crystal  space group  system  functional  remark  result  expt.
Pb5SnTe6  No. 12  (100) in-plane biaxial strain of +2.25%, no out-of-plane cell relaxation  DFT-PBEsol  without LO-TO splitting  highest zone-center phonon 100 cm⁻¹  -
Hg3STe2  No. 186  -  Stillinger-Weber (force field)  -  volume 30.5 Å³ per atom  -
AgAuGa2Te4  No. 1  -  DFT-HSE06  doubtful: it relaxed to a cell whose proportions differ from the given one's by over 8%  volume 31.5 Å³ per atom  -
V3GaO8  No. 8  [010] axis strained uniaxially by -3.6%  DFT (LDA)  -  magnetic moment 0.17 μB per atom  -
Ti2HfZn3  P4/mmm  -  r2SCAN+SOC  -  formation energy -0.23 eV per atom  -
MgZn2S3  No. 36  -  DFT-PBEsol  -  calculated band gap 2.57 eV  -
CaMg2In2N4  No. 8  -  DFT-r2SCAN  doubtful  hole mass (harmonic mean over directions) 0.652 m_e  -
cubic double perovskite Ba2ZnWO6  -  (110) in-plane biaxial strain of +3.6%  DFT-r2SCAN  without LO-TO splitting  highest zone-center phonon 779 cm⁻¹  unstrained Ba2ZnWO6 (Fm-3m): highest zone-centre phonon = 822 cm⁻¹ (powder, Raman)